Na2TiF6 (P-31m) by DD-PBE0 -> theoretical smallest direct gap 10.37 eV
RbMgBiCl6 (P312), at 1.5 GPa by DFT-LDA -> volume 26.9 Å³ per atom
Cd2BeSeTe2 (Imm2), fixed BeZn2SeTe2 cell by HSE06 hybrid DFT -> theoretical band gap 2.07 eV
Li3N (P6/mmm) by DFT (PBEsol) (remark: doubtful) -> static dielectric constant 11.0; vs experiment: static permittivity = 10.5 (in the basal plane, infrared reflectivity)
GaCdSbS (R3m), (11-20) in-plane biaxial strain of +3% by r2SCAN meta-GGA -> lattice constant a 4.338 Å, lattice constant c 21.38 Å, density 4.924 g/cm³, mean distance to the nearest neighbour 2.505 Å, shortest distance from Sb to its first shell of neighbours 2.634 Å, longest distance from Sb to its first shell of neighbours 2.851 Å
MnLaSbO6 (P312), (0001) in-plane biaxial strain of +2% by rVV10+U -> largest spin moment on one atom 2.993 μB, energy relative to the unstrained cell 8.379 meV/atom, mean in-plane stress, positive in tension 4.821 GPa
Ga2In2NSb3 (P4mm) by DFT (PBEsol) (remark: doubtful: the cells may differ in a second way, such as a distortion that only some of them made, so their differences needn't come from the stated change) -> density of states within about 0.2 eV of the Fermi level 0.497 states/eV per atom
Zn3MgO4 (Cm) by SevenNet-0+D3(BJ) (machine-learned potential) -> volume 12.1 Å³ per atom
Ta5Zr3N8 (Amm2) by r2SCAN meta-GGA -> density of states within about 0.4 eV of the Fermi level 0.329 states/eV per atom, shear modulus (Hill average) 190.0 GPa, Young's modulus (Hill average) 474.8 GPa, Poisson's ratio (Hill average) 0.250, longitudinal speed of sound in a polycrystal 6.862 km/s, transverse speed of sound in a polycrystal 3.963 km/s
Tl2SeCl4Br2 (I4/mmm), (001) in-plane biaxial strain of -3% by DFT (PBEsol) -> electron effective mass 0.43 electron masses
Sc6InBAl4N12 (Cm) by r2SCAN meta-GGA (remark: doubtful) -> electron effective mass 1.44 electron masses
PbGe3O8 (C2/m), [010] axis strained uniaxially by -0.8% by SCAN -> hole mass (harmonic mean over directions) 1.459 m_e